First-principles data

GFN1-xTB (tight binding) run on h-BN in No. 194, under 1 GPa finished: volume = 8.6 Å³ per atom [lab value: BN (P63/mmc) at ambient pressure: volume = 9.04 Å³/atom (diffraction)]
PET-OMAD-S (machine-learned potential) run on Ti3TaSi4 in No. 47, +0.8% axial strain in the [100] direction finished: volume = 14.6 Å³ per atom
PET-OMAD-S (machine-learned potential) run on ScNb in R-3m finished: volume = 19.6 Å³ per atom
rSCAN run on B2 TlCl finished: volume = 28.1 Å³ per atom [lab value: volume = 29.68 Å³/atom (diffraction)]